compound; symmetry; system; theory; calculated band gap Eg [eV]; measured
litharge (PbO); -; +1% uniaxial strain along [100]; HSE06; 1.88; unstrained PbO (tetragonal, P4/nmm): band gap 1.9 eV (indirect)
MgTe; P4_2/mnm; +1% uniaxial strain along [100], other dimensions held; r²SCAN+SOC; 2.85; unstrained MgTe (F-43m): band gap 3.5 eV (quoted in the Experimental column of Table 1)
Ne; Fm-3m; at 4 GPa; evGW0@r²SCAN; 20.98; Ne (solid, Fm-3m) at ambient pressure: band gap 21.4 eV (between occupied and unoccupied single-particle bands)
Hf5C3P2; R-3m; -; vdW-DF-cx; 0.00; -